DFT results

Crystal  Space group  System  Theory  Remark  Result  experiment
AlGa4N8ScY2  Amm2, orthorhombic  -2% uniaxial strain along [001]  HSE06 hybrid DFT  -  absorption edge at α = 10 μm⁻¹ 4.236 eV; reflectance R at λ = 589 nm 16.71 %; n at 589 nm 2.383; optical constant k at λ = 589 nm 0.000; n at 193 nm 2.755; optical constant k at λ = 193 nm 1.552  -
BaNiPdP4  I-4m2  -  r2SCAN meta-GGA  -  unit-cell parameter a 6.678 Å; length of lattice vector c 5.872 Å; crystallographic density D_x 5.407 g/cc; mean NN distance 2.393 Å; distance from barium to the closest atom in its first coordination shell 3.261 Å; first-shell Ba bond distance (max.) 3.780 Å  -
VRh8  I4/mmm  -  PET-OMAD-S (machine-learned potential)  -  second-order elastic constant C44 201.7 GPa; ν_H 0.248; polycrystalline longitudinal sound velocity 6.390 km/s; v_t (polycrystal) 3.700 km/s; Θ_D (elastic) 515.4 K  -
Pb4Sc2Y  Immm, orthorhombic  -  PET-OMat-S (machine-learned potential)  doubtful: it relaxed to a cell whose proportions differ from the given one's by over 8%; without LO-TO splitting  highest-frequency Γ mode without LO–TO splitting 203 cm⁻¹  -
Se2Si  Ibam, orthorhombic  -0.75% uniaxial strain along [100]  r2SCAN+D3(BJ)  doubtful: it relaxed to a cell whose proportions differ from the given one's by over 8%  hole effective mass (harmonic mean over directions) 1.293 m0; strain energy 0.032 meV per atom; uniaxial stress (tension positive) -0.041 GPa  -
Mn2Mo2Cr3Ru  Pmmm  at 3 GPa  WC  doubtful  DOS within ~0.2 eV of E_F 0.974 states/eV per atom; spin polarisation in the vicinity of the Fermi level 49.15 %; largest on-site spin moment 2.767 μB  -
Bi4CuPd3Sr2  P-4m2, tetragonal  -  HSE06 hybrid DFT  -  computed E_gap 0.00 eV  -
Cu2Mo5  C2/m, monoclinic  -  HSE06 hybrid DFT  -  DOS within ~0.2 eV of E_F 0.465 states/eV per atom  -
CoIrNb2Ni8  P-4m2, tetragonal  -  DFT (PBEsol)  doubtful: two programs disagree under PBEsol  DOS within ~0.4 eV of E_F 1.092 states/eV per atom  -
InNY3  Pm-3m, cubic  on the lattice of Y3TiN  r2SCAN meta-GGA  doubtful: two programs disagree under PBEsol  DOS within ~0.2 eV of E_F 0.401 states/eV per atom  -
Ge3La4Se3Y2  P-1, triclinic  -  HSE06 hybrid DFT  -  DOS within ~0.4 eV of E_F 0.216 states/eV per atom  -
CrPt6Re  P4/mmm, tetragonal  -  rMS-RPBEl  -  magnetic moment per atom 0.54 μ_B/atom  -
LaRbSe2  R-3m, rhombohedral  -  HSE06 hybrid DFT  -  second-order elastic constant C33 51.24 GPa; second-order elastic constant C44 18.91 GPa; ν_H 0.251; polycrystalline longitudinal sound velocity 3.600 km/s; v_t (polycrystal) 2.075 km/s; Θ_D (elastic) 211.3 K  -
β-cristobalite O2Si  I-42d, tetragonal  -  HSE06 hybrid DFT  -  volume 15.4 Å³/atom  O2Si (P3221): volume 12.56 Å³/atom (diffraction)
NaLi3O4  P1  P1 order  r2SCAN meta-GGA  doubtful  hole effective mass (harmonic mean over directions) 2.975 m0  -
ScSnIO6  P312  -  DFT (PBEsol)  -  absorption edge at α = 10 μm⁻¹ 2.107 eV; reflectance R at λ = 589 nm 28.97 %; lowest q = 0 optical phonon frequency ν_opt (minus sign if imaginary) 75.67 cm⁻¹  -